Simulation summary

Compound  Space group  System  Method  Remark  Result  lab value
In4Al2NSb5  Pm, monoclinic  -  r²SCAN+D4  doubtful: it includes the strain energy of another functional's geometry  energy of formation -0.07 eV/atom  -
Mg3TiRh4  P4/mmm, tetragonal  -  PBEsol  -  lowest optical phonon at the zone centre (negative if imaginary) 121.2 cm⁻¹  -
Li5NBr2  Immm, orthorhombic  -  HSE06  doubtful: it includes the strain energy of another functional's geometry  energy of formation -1.09 eV/atom  -
Pb2CdO2I2  C2/m, monoclinic  -  rVV10  -  hole mass (harmonic mean over directions) 1.175 m_e; shear modulus (Hill average) 15.55 GPa; Young's modulus (Hill average) 40.51 GPa; highest zone-centre vibration of the computed cell 414.0 cm⁻¹; Poisson's ratio (Hill average) 0.303; longitudinal speed of sound in a polycrystal 2.740 km/s  -
Ta2Fe3Mn  R-3m, rhombohedral  -  PBEsol  doubtful  bulk modulus 234 GPa  -
MgTiZnPt  F-43m  -  PBEsol  -  phonon-limited resistivity at 300 K 59.9 μΩ cm  -
MgCdZn2Te4  R3m, rhombohedral  -  MACE-MPA-0 (machine-learned potential)  -  shear modulus (Hill average) 15.58 GPa; Young's modulus (Hill average) 41.29 GPa; elastic constant C11 62.07 GPa; elastic constant C12 30.49 GPa; elastic constant C13 23.84 GPa; elastic constant C33 73.37 GPa  -
L21 Co2MnSb  -  -  r²SCAN+rVV10  -  volume 13.2 Å³/atom  -
MgCdS2  R3m  +0.75% biaxial strain in the (0001) plane  r2SCAN  -  lattice constant a 4.111 Å; lattice constant c 19.84 Å; density 3.446 g/cm³; mean distance to the nearest neighbour 2.476 Å; shortest distance from Mg to its first shell of neighbours 2.444 Å; longest distance from Mg to its first shell of neighbours 2.480 Å  -
double perovskite NaLa2TaO6  -  -  PBEsol  -  static permittivity 28.0  -
Al7As2Sb5  R3m, rhombohedral  ε_[11-20] = +2%, uniaxial  r2SCAN  -  energy relative to the unstrained cell 3.019 meV/atom; uniaxial stress, positive in tension 1.740 GPa  -
Mg2CdZnTe4  P-4m2, tetragonal  biaxial ε_∥ = +1%, (110) plane  r2SCAN  -  energy relative to the unstrained cell 0.893 meV/atom; mean in-plane stress, positive in tension 0.431 GPa  -
In2GaAlSe4  C2, monoclinic  -  LDA  -  volume 25.7 Å³/atom  -
TaNi2Al  Immm, orthorhombic  -  r2SCAN  -  density 10.34 g/cm³; mean distance to the nearest neighbour 2.568 Å; mean distance from Ta to its 8 nearest neighbours 2.570 Å  -
Al3GaN2As2  Amm2, orthorhombic  -  PBEsol  -  density of states within about 0.4 eV of the Fermi level 0.183 states/eV per atom  -
Sn2SiS2Se4  P3m1  -  HSE06+D3(BJ)  -  energy of formation -0.45 eV/atom  -
β-cadmium diphosphide  -  -  r2SCAN  -  lowest optical phonon at the zone centre (negative if imaginary) 39.79 cm⁻¹; mean electronic relative permittivity 8.875; long-wavelength refractive index (mean over directions) 2.979  refractive index 3.281 (single crystal, at 632.8 nm, along c, 293 K); CdP2 (tetragonal): electronic permittivity 8.1 (single crystal, in the basal plane, 300 K, infrared reflectivity oscillator fit)
BaZnSbH  P3m1, trigonal  -  r2SCAN  -  density 5.735 g/cm³; mean distance to the nearest neighbour 2.196 Å; lattice constant a 4.561 Å; lattice constant c 5.231 Å; mean distance from the Sb site to its 3 nearest neighbours 2.702 Å  -
In4NSbPAs  Cm, monoclinic  -  r2SCAN  -  energy of formation -0.14 eV/atom  -
SrAl2Se4  I422, tetragonal  -  AM05  doubtful: it includes the strain energy of another functional's geometry  energy of formation -1.27 eV/atom  -
IrPt3  P4/mmm, tetragonal  -  HSE06  doubtful  mean Fermi velocity 4.581 10⁵ m/s  -
Sr2Ni4SiGe3  Amm2  -  MACE-MPA-0 (machine-learned potential)  -  transverse speed of sound in a polycrystal 2.452 km/s; elastic Debye temperature 310.1 K  -
LaBiO2Se  I4mm, tetragonal  lattice parameters set to LaBiO2Te values  r2SCAN  doubtful: two programs disagree under PBEsol  mean electronic relative permittivity 7.585; long-wavelength refractive index (mean over directions) 2.754  -
hcp magnesium  P6_3/mmc, hexagonal  ε_[11-20] = -3.6%, uniaxial  PBEsol  doubtful  energy relative to the unstrained cell 4.284 meV/atom  -
La2InSi  Fm-3m, cubic  -  LDA  -  volume 26.6 Å³/atom  -
CdMg2S2O  Cm, monoclinic  -  AM05  doubtful: it includes the strain energy of another functional's geometry  energy of mixing from CdMg2O3 and CdMg2S3 in the P3m1 structure 51.44 meV/atom  -
In4Ga2AsP3Sb2  P1, triclinic  -  HSE06  -  calculated band gap 0.58 eV  -
SrAg2Cu  R3m  -  r²SCAN+SOC  -  density of states within about 0.2 eV of the Fermi level 0.369 states/eV per atom; mean Fermi velocity 7.547 10⁵ m/s  -
ScAuZnAl  F-43m, cubic  -  r2SCAN  -  density 8.242 g/cm³; mean distance to the nearest neighbour 2.797 Å; lattice constant a 6.459 Å; mean distance from the Au site to its 8 nearest neighbours 2.797 Å  -
In3SiCN3  Pm, monoclinic  -  PBEsol  -  mean electron mass 0.13 m_e  -
cubic zinc sulfide  -  biaxial ε_∥ = +1.6%, (110) plane  PET-MAD-S 1.6 (machine-learned potential)  -  volume 20.0 Å³/atom  unstrained ZnS (F-43m): volume 19.09 Å³/atom (diffraction)
ZnSc2InN  P4/mmm, tetragonal  -  PBEsol  -  longitudinal speed of sound in a polycrystal 5.815 km/s; transverse speed of sound in a polycrystal 3.408 km/s; elastic Debye temperature 443.9 K  -